Simulation summary

## C (carbon) (Fd3̄m)
PBE+D3(BJ) results
Poisson's ratio νH in the Hill approximation: 0.073
calculated Vickers hardness (empirical relation): 79.78 GPa
longitudinal acoustic velocity (polycrystalline average): 18.00 km/s
isotropic aggregate VS: 12.21 km/s
Debye temperature derived from elastic moduli: 2229 K
expt.: Poisson's ratio 0.07 (diamond, CVD), Knoop hardness 7000 kgf/mm², or 68.65 GPa (diamond, natural), longitudinal speed of sound 18 km/s (diamond, 293 K), transverse speed of sound 12.35 km/s (295 K, Voigt-Reuss-Hill average of measured elastic constants), Debye temperature 1860 K (diamond, 3-layer polytype, calorimetric, fitted where Cm = half of 3R)

## rock-salt scandium nitride
DFT-PBEsol results
Poisson's ratio νH in the Hill approximation: 0.190
longitudinal acoustic velocity (polycrystalline average): 9.970 km/s
isotropic aggregate VS: 6.166 km/s
Debye temperature derived from elastic moduli: 906.7 K
expt.: Debye temperature 721 K

## Pb₃Y (Pm3̄m)
PW91 results
Poisson's ratio νH in the Hill approximation: 0.413
longitudinal acoustic velocity (polycrystalline average): 2.487 km/s
isotropic aggregate VS: 0.958 km/s
Debye temperature derived from elastic moduli: 105.2 K

## zinc-blende gallium arsenide
DFT-r2SCAN results
Poisson's ratio νH in the Hill approximation: 0.238
calculated Vickers hardness (empirical relation): 6.967 GPa
longitudinal acoustic velocity (polycrystalline average): 5.039 km/s
isotropic aggregate VS: 2.955 km/s
Debye temperature derived from elastic moduli: 344.3 K
expt.: Poisson's ratio 0.25, Knoop hardness 750 kgf/mm² (300 K), longitudinal speed of sound 5.2 km/s (293 K), transverse speed of sound 3.35 km/s (300 K), Debye temperature 344 K (0 K)

## Ru₃Sb (Pm3̄m), cell parameters taken from Ni₃Sb
DFT-PBEsol results
Poisson's ratio νH in the Hill approximation: 0.378
longitudinal acoustic velocity (polycrystalline average): 7.333 km/s
isotropic aggregate VS: 3.250 km/s
Debye temperature derived from elastic moduli: 470.9 K

## gray tin (tin)
DFT-PBEsol results
Poisson's ratio νH in the Hill approximation: 0.277
calculated Vickers hardness (empirical relation): 3.348 GPa
longitudinal acoustic velocity (polycrystalline average): 3.560 km/s
isotropic aggregate VS: 1.976 km/s
Debye temperature derived from elastic moduli: 200.9 K
expt.: Debye temperature 210 K (gray); Sn (I41/amd): Poisson's ratio 0.33 (293 K, annealed), Vickers hardness 7 kgf/mm², or 0.069 GPa (microhardness), longitudinal speed of sound 3.32 km/s (293 K, isotropic solid), transverse speed of sound 1.67 km/s (293 K, isotropic solid)

## cubic SrMoO3 (Pm-3m), on the lattice of BaMoO3
DFT-PBEsol results
Poisson's ratio νH in the Hill approximation: 0.304
longitudinal acoustic velocity (polycrystalline average): 6.679 km/s
isotropic aggregate VS: 3.544 km/s
Debye temperature derived from elastic moduli: 502.7 K
expt.: unstrained SrMoO3 (Pm-3m): Debye temperature 510 K (polycrystal, 89% dense, from elastic constants, ultrasonic pulse-echo sound speeds)

## rock-salt gallium nitride (Fm3̄m)
DFT-PBEsol results
Poisson's ratio νH in the Hill approximation: 0.229
longitudinal acoustic velocity (polycrystalline average): 7.687 km/s
isotropic aggregate VS: 4.560 km/s
Debye temperature derived from elastic moduli: 712.1 K
expt.: GaN (P63mc): longitudinal speed of sound 7.8 km/s (from the single-crystal elastic constants), transverse speed of sound 4.444 km/s (single crystal, average of measured single-crystal elastic constants); GaN (wurtzite, P63mc): Poisson's ratio 0.23, Debye temperature 600 K

## ZnO (F-43m)
LDA+U results
Poisson's ratio νH in the Hill approximation: 0.367
longitudinal acoustic velocity (polycrystalline average): 6.082 km/s
isotropic aggregate VS: 2.791 km/s
Debye temperature derived from elastic moduli: 424.5 K
expt.: ZnO (P63mc): Poisson's ratio 0.348 (ceramic, 298 K, 1.8% porosity), longitudinal speed of sound 6.4 km/s (300 K), Debye temperature 416 K; ZnO (wurtzite, P63mc): transverse speed of sound 2945 m/s

## InSb (F-43m), on the lattice of GaSb
DFT-PBE results
Poisson's ratio νH in the Hill approximation: 0.402
longitudinal acoustic velocity (polycrystalline average): 4.165 km/s
isotropic aggregate VS: 1.689 km/s
Debye temperature derived from elastic moduli: 182.1 K
expt.: unstrained InSb (sphalerite, F-43m): Poisson's ratio 0.27; unstrained InSb (zincblende, F-43m): Debye temperature 203 K (300 K)

## Al3RhN (Pm-3m)
DFT-PBE results
Poisson's ratio νH in the Hill approximation: 0.378
longitudinal acoustic velocity (polycrystalline average): 6.447 km/s
isotropic aggregate VS: 2.855 km/s
Debye temperature derived from elastic moduli: 415.1 K

## zinc-blende aluminum antimonide
DFT-PBE results
Poisson's ratio νH in the Hill approximation: 0.245
calculated Vickers hardness (empirical relation): 4.522 GPa
longitudinal acoustic velocity (polycrystalline average): 4.671 km/s
isotropic aggregate VS: 2.715 km/s
Debye temperature derived from elastic moduli: 287.4 K
expt.: Poisson's ratio 0.268 (isotropic average of measured elastic constants), Knoop hardness 4 GPa, longitudinal speed of sound 4.85 km/s (298 K), transverse speed of sound 2.84 km/s, Debye temperature 292 K (zincblende, 300 K)

## CsH (Pm-3m)
DFT-PBEsol results
Poisson's ratio νH in the Hill approximation: 0.186
longitudinal acoustic velocity (polycrystalline average): 2.650 km/s
isotropic aggregate VS: 1.647 km/s
Debye temperature derived from elastic moduli: 182.9 K

## Ga₃N₄Y (Pm3̄m), cell parameters taken from ScGa₃N₄
DFT-PBE results
remark: doubtful
Poisson's ratio νH in the Hill approximation: 0.277
longitudinal acoustic velocity (polycrystalline average): 7.860 km/s

## ZrC (Fm-3m), on the lattice of ZrN
DFT-PBEsol results
Poisson's ratio νH in the Hill approximation: 0.237
longitudinal acoustic velocity (polycrystalline average): 9.005 km/s
isotropic aggregate VS: 5.284 km/s
Debye temperature derived from elastic moduli: 767.5 K
expt.: unstrained ZrC (Fm-3m): longitudinal speed of sound 8.24 km/s (298 K); unstrained ZrC (NaCl type, Fm-3m): Debye temperature 690 K (from elastic constants); unstrained ZrC (face-centred cubic, Fm-3m): Poisson's ratio 0.2

## C₄HfTa₃ (Pm3̄m)
DFT-PBE results
Poisson's ratio νH in the Hill approximation: 0.204
longitudinal acoustic velocity (polycrystalline average): 6.573 km/s
isotropic aggregate VS: 4.006 km/s
Debye temperature derived from elastic moduli: 583.8 K

## rock-salt InN (Fm-3m)
DFT-r2SCAN results
Poisson's ratio νH in the Hill approximation: 0.254
longitudinal acoustic velocity (polycrystalline average): 6.268 km/s
isotropic aggregate VS: 3.598 km/s
Debye temperature derived from elastic moduli: 510.5 K
expt.: InN (P63mc): Debye temperature 660 K (calorimetric, fit over narrow temperature range, heat capacity Debye fit)

## Ba₂HfO₆Ti (Fm3̄m)
DFT-PBE results
Poisson's ratio νH in the Hill approximation: 0.239
longitudinal acoustic velocity (polycrystalline average): 6.430 km/s
isotropic aggregate VS: 3.766 km/s
Debye temperature derived from elastic moduli: 517.9 K

## L12 Tl₃Y
DFT-PBEsol results
Poisson's ratio νH in the Hill approximation: 0.342
longitudinal acoustic velocity (polycrystalline average): 2.744 km/s
isotropic aggregate VS: 1.345 km/s
Debye temperature derived from elastic moduli: 153.2 K

## L12 LuAl3 (Pm-3m), on the lattice of LuGa3
DFT-PBE results
Poisson's ratio νH in the Hill approximation: 0.191
longitudinal acoustic velocity (polycrystalline average): 5.234 km/s
isotropic aggregate VS: 3.234 km/s
Debye temperature derived from elastic moduli: 399.6 K

## LiZnP (F-43m), on the lattice of LiZnAs
vdW-DF-C09 results
Poisson's ratio νH in the Hill approximation: 0.138
longitudinal acoustic velocity (polycrystalline average): 5.539 km/s
isotropic aggregate VS: 3.590 km/s
Debye temperature derived from elastic moduli: 452.2 K

## CaNb₂O₆ (calcium metaniobate) (Fm3̄m)
DFT-r2SCAN results
Poisson's ratio νH in the Hill approximation: 0.285
longitudinal acoustic velocity (polycrystalline average): 8.948 km/s
isotropic aggregate VS: 4.910 km/s
Debye temperature derived from elastic moduli: 677.4 K

## delta-BrH₄N
r2SCAN+rVV10 results
Poisson's ratio νH in the Hill approximation: 0.265
longitudinal acoustic velocity (polycrystalline average): 4.069 km/s
isotropic aggregate VS: 2.300 km/s
Debye temperature derived from elastic moduli: 347.9 K
expt.: BrH4N (solid, Pm-3m): Debye temperature 177 K (from elastic constants)

## Ge₅Si₃ (P4̄3m)
DFT (LDA) results
Poisson's ratio νH in the Hill approximation: 0.206
calculated Vickers hardness (empirical relation): 9.167 GPa
longitudinal acoustic velocity (polycrystalline average): 6.072 km/s
isotropic aggregate VS: 3.694 km/s
Debye temperature derived from elastic moduli: 441.3 K

## zinc-blende BP (F-43m)
DFT-r2SCAN results
Poisson's ratio νH in the Hill approximation: 0.117
calculated Vickers hardness (empirical relation): 26.48 GPa
longitudinal acoustic velocity (polycrystalline average): 11.64 km/s
isotropic aggregate VS: 7.670 km/s
Debye temperature derived from elastic moduli: 1103 K
expt.: Poisson's ratio 0.19, microindentation hardness 37 GPa (sphalerite (L.T.)), Debye temperature 985 K

## fcc indium
DFT-PBE results
Poisson's ratio νH in the Hill approximation: 0.458
expt.: In (tetragonal): Poisson's ratio 0.45 (polycrystal, derived from measured elastic moduli)

## gallium antimonide-I
DFT-PBE results
remark: doubtful
Poisson's ratio νH in the Hill approximation: 0.235
expt.: Poisson's ratio 0.248 (isotropic average of measured elastic constants)

## Au3Sn (Pm-3m)
DFT-PBEsol results
Poisson's ratio νH in the Hill approximation: 0.478
longitudinal acoustic velocity (polycrystalline average): 2.920 km/s

## RbAu (rubidium auride) (Pm3̄m)
r2SCAN+rVV10 results
Poisson's ratio νH in the Hill approximation: 0.271
longitudinal acoustic velocity (polycrystalline average): 2.130 km/s
isotropic aggregate VS: 1.194 km/s
Debye temperature derived from elastic moduli: 123.4 K

## Mg₃Sb (Pm3̄m)
DFT (LDA) results
Poisson's ratio νH in the Hill approximation: 0.318
longitudinal acoustic velocity (polycrystalline average): 4.424 km/s
isotropic aggregate VS: 2.283 km/s
Debye temperature derived from elastic moduli: 273.7 K

## L12 In₃Sc
DFT (LDA) results
Poisson's ratio νH in the Hill approximation: 0.315
longitudinal acoustic velocity (polycrystalline average): 3.917 km/s
isotropic aggregate VS: 2.037 km/s
Debye temperature derived from elastic moduli: 244.8 K

## zinc-blende cadmium sulfide (F4̄3m)
r2SCAN+rVV10 results
Poisson's ratio νH in the Hill approximation: 0.384
longitudinal acoustic velocity (polycrystalline average): 4.207 km/s
isotropic aggregate VS: 1.824 km/s
Debye temperature derived from elastic moduli: 209.4 K
expt.: CdS (P63mc): Poisson's ratio 0.38, longitudinal speed of sound 4.5 km/s (300 K), Debye temperature 216 K (calorimetric, low-temperature limit, T = 0; Mn impurity present); CdS (hexagonal, point group 6mm, P63mc): transverse speed of sound 1800 m/s, or 1.8 km/s (single crystal, shear mode)